Computed values

| crystal | space group | system | experiment | functional | remark | result |
|---|---|---|---|---|---|---|
| HgCa2P2 | I4/mmm | - | - | LAK | - | m_h* (harmonic average over directions) 0.452 m_e |
| Rb2K2LiF5 | C2/m | - | - | r²SCAN | - | lowest zone-center optical phonon frequency (negative if imaginary) -198.0 cm-1; ⟨ε_∞⟩ 2.014; long-wavelength index of refraction (isotropic average) 1.419 |
| BaAl2S4 | I422 | - | - | SG4 | doubtful | electron effective mass m* 0.60 m_e |
| Ag3SF2 | C2/m | - | - | PBEsol | - | a-axis lattice constant 5.964 Å; lattice parameter b 11.23 Å; cell parameter along the c axis 3.403 Å; density ρ 6.984 g/cm3; mean nearest-neighbour distance 2.348 Å; average bond length from Ag to its 2 closest atoms 2.348 Å |
| Ni8ReCr | P4/m | - | - | r²SCAN | - | density ρ 10.85 g/cm3; mean nearest-neighbour distance 2.460 Å; a-axis lattice constant 5.568 Å; cell parameter along the c axis 3.493 Å; ⟨d⟩ from the Re site to its 12 NNs 2.495 Å |
| zinc blende Si0.5Ge0.5 | F-43m | - | - | TASK | - | calculated direct gap E_g,dir 2.840 eV |
| Fe2Pb2OS2F2 | I4/mmm | pressure: 2 GPa | - | r²SCAN+rVV10 | - | magnetic moment 0.9 μB per atom |
| Al3P2N | P-4m2 | - | - | PBEsol | doubtful | c-axis κ_lat at 300 K 16.11 W m⁻¹ K⁻¹ |
| Ge2SiC | P3m1 | - | - | r²SCAN | - | mean atomic volume 17 Å3/atom |
| PbHfSr4O8 | P2/m | - | - | MACE-MPA-0 (machine-learned potential) | - | formation enthalpy -2.8 eV per atom |
| GaAl2Zr6N3 | C2/m | - | - | PBEsol | - | mean atomic volume 16 Å3/atom |
| W5AlTa4 | P4/mmm | biaxial ε_∥ = +1%, (001) plane | - | LDA | - | average DOS within approximately ±0.2 eV of the Fermi level 0.701 states/eV per atom |
| GeSe | R-3m | at the lattice parameters of GeTe | unstrained GeSe (orthorhombic, Pnma): band gap = 1.1 eV (indirect) | HSEsol+SOC | - | calculated band gap 0.6 eV |
| HfGeO4 | Cmmm | - | HfGeO4 (I41/a): bulk modulus = 242 GPa | PET-OMAD-S (machine-learned potential) | - | incompressibility 221 GPa |
| FeTa5 | P4/mmm | biaxial ε_∥ = +2.4%, (100) plane | - | mBEEF | - | average DOS within approximately ±0.2 eV of the Fermi level 0.935 states/eV per atom; electron spin polarization in an energy window around E_F 8.82 %; maximum spin magnetic moment on a single atom 1.666 Bohr magnetons |
| Bi2Au2Ba | P21/m | - | - | PET-OMat-S (machine-learned potential) | without LO-TO splitting | highest phonon wavenumber at q = 0 (without LO–TO splitting) 115 cm-1 |
| Mo2PtNbS8 | P-6m2 | - | - | r²SCAN+D3(BJ) | - | average DOS within approximately ±0.4 eV of the Fermi level 0.384 states/eV per atom; shear modulus (VRH average) 28.02 GPa; aggregate Young's modulus Y (VRH) 71.53 GPa; elastic constant C11 174.1 GPa; elastic constant C12 71.20 GPa; elastic constant C13 12.94 GPa |
| HfWS2Te2 | P3m1 | - | - | BEEF-vdW | - | formation enthalpy -0.6 eV per atom |
| calcite-type MgCO3 | - | biaxial ε_∥ = -0.75%, (0001) plane | unstrained MgCO3 (R-3c): volume = 9.31 Å³/atom (diffraction) | PBEsol | - | mean atomic volume 9 Å3/atom |
| MoTiTa2Si4 | Pmm2 | - | - | PBEsol | - | lowest zone-center optical phonon frequency (negative if imaginary) 62.99 cm-1 |
| Cu4AuRh | F-43m | - | - | LAK | - | mean atomic volume 14 Å3/atom |
| Ta4Al3 | P6/mmm | - | - | r²SCAN | - | bulk resistivity at room temperature 53 μΩ·cm |
| CaLi2SiS4 | I-42m | - | - | optB86b-vdW | - | calculated direct gap E_g,dir 2.608 eV |
| LaAgZn2 | F-43m | on the lattice of ScAgZn2 | - | r²SCAN | - | average DOS within approximately ±0.2 eV of the Fermi level 0.282 states/eV per atom; mean Fermi speed 5.755 10⁵ m/s; polarization-averaged intraband plasma energy 3.906 eV; orientationally averaged ρλ figure of merit 21.35 10⁻¹⁶ Ω m² |